chalcopyrite CuGaSe2 (I-42d); DFT-HSE06; volume: 22.2 Å3/atom; vs experiment: volume = 21.76 Å³/atom (293 K, diffraction)
monoclinic Lu2BiSbO8 (C2); BEEF-vdW; ΔH_f: -2.20 eV atom⁻¹
trigonal Ti3SbGa2N2 (P3m1); r2SCAN+SOC; electronic density of states near the Fermi level (within about 0.2 eV): 0.449 states/eV per atom
tetragonal CuZn2AlS4 (I-42m); r2SCAN+D3(BJ)-ATM; static relative permittivity: 8.2
monoclinic GeSi3 (Cc); DFT (LDA); calculated band gap: 0.00 eV
tetragonal KLiZnSe2 (I-4m2); DFT-r2SCAN (remark: doubtful); hole eff. mass (directional harmonic avg.): 0.940 mₑ
HgGa2SnAs4 (I-42m); DFT-PBEsol; polycrystalline shear modulus in the Voigt-Reuss-Hill approximation: 31.31 GPa; Young's modulus E in the Hill approximation: 80.24 GPa; C11: 88.91 GPa; C12: 47.10 GPa; C13: 47.31 GPa; C33: 89.34 GPa
monoclinic Na2LaBiS4 (P2/m), uniaxial strain ε = +1.5% along [100]; DFT-r2SCAN; a-axis length: 7.200 Å; b lattice parameter: 4.129 Å; c: 7.140 Å; volumetric mass density: 4.345 g cm⁻³; nearest-neighbor distance averaged over all atoms: 2.882 Å; minimum first-shell coordination distance d_min of La: 2.883 Å
tetragonal Hf2ZrIn (P4/mmm); DFT-HSE06; volume: 22.7 Å3/atom
monoclinic V4InGa (C2/m); DFT-HSE06; electronic density of states near the Fermi level (within about 0.2 eV): 0.440 states/eV per atom
monoclinic CsRbAuF6 (Cm); PET-MAD-S 1.6 (machine-learned potential); bulk modulus B: 26 GPa
AgZnAsO4 (I-4); DFT-r2SCAN; a-axis length: 5.047 Å; c: 8.003 Å; volumetric mass density: 5.085 g cm⁻³; nearest-neighbor distance averaged over all atoms: 1.829 Å